DFT results

LAK gives WGeC2 (R3m) a density of states within about 0.2 eV of the Fermi level of 0.329 states/eV per atom and a mean Fermi velocity of 4.294 10⁵ m/s.
PBEsol predicts that the niobium tantalum vanadium carbide NbTa2VC4 (P4/mmm, tetragonal) (with the lattice vectors of HfTa2VC4) has a density of states within about 0.2 eV of the Fermi level of 0.454 states/eV per atom.
r2SCAN predicts that ScAu2 intermetallic (I4/mmm, tetragonal) has a density of states within about 0.2 eV of the Fermi level of 0.330 states/eV per atom and a mean Fermi velocity of 6.111 10⁵ m/s.
PBEsol gives strontium disilicide (I41/amd, tetragonal) (with the lattice vectors of LaSi2) a density of states within about 0.2 eV of the Fermi level of 0.258 states/eV per atom.
r2SCAN gives AuGa2 intermetallic (Fm-3m, cubic) (-1.5% biaxial strain parallel to (001)) a density of states within about 0.2 eV of the Fermi level of 0.289 states/eV per atom, a mean Fermi velocity of 11.48 10⁵ m/s and a mean in-plane stress, positive in tension of -1.184 GPa.
In the lab, Ti (P63/mmc) shows a plasma energy of 2.52 eV (Drude fit by eye to infrared optical constants). PBEsol predicts that fcc titanium has a density of states within about 0.2 eV of the Fermi level of 1.654 states/eV per atom, a mean Fermi velocity of 3.551 10⁵ m/s, a Drude plasma energy (mean over directions) of 6.016 eV and a resistivity times mean free path, ρλ (mean over directions) of 5.269 10⁻¹⁶ Ω m².
PW91 gives rock-salt scandium arsenide (+2% biaxial strain in (001), no Poisson relaxation) a density of states within about 0.2 eV of the Fermi level of 0.135 states/eV per atom.
r2SCAN predicts that tantalum (Im-3m, cubic) (external pressure of 8 GPa) has a density of states within about 0.2 eV of the Fermi level of 1.214 states/eV per atom and a mean Fermi velocity of 6.411 10⁵ m/s.
r2SCAN gives LiCu2Al intermetallic (Fm-3m, cubic) (with the lattice vectors of LiAg2Al) a density of states within about 0.2 eV of the Fermi level of 0.303 states/eV per atom and a mean Fermi velocity of 10.92 10⁵ m/s.
PBEsol gives B2 LiAg a density of states within about 0.2 eV of the Fermi level of 0.293 states/eV per atom, a Drude plasma energy (mean over directions) of 7.678 eV and a resistivity times mean free path, ρλ (mean over directions) of 9.388 10⁻¹⁶ Ω m².
LDA gives tin telluride (R-3m, rhombohedral) (with the lattice vectors of GeTe) (remark: doubtful) a density of states within about 0.2 eV of the Fermi level of 0.135 states/eV per atom.
PBE gives the hafnium tantalum tungsten nitride Hf2TaWN2 (P4mm, tetragonal) a density of states within about 0.2 eV of the Fermi level of 0.832 states/eV per atom.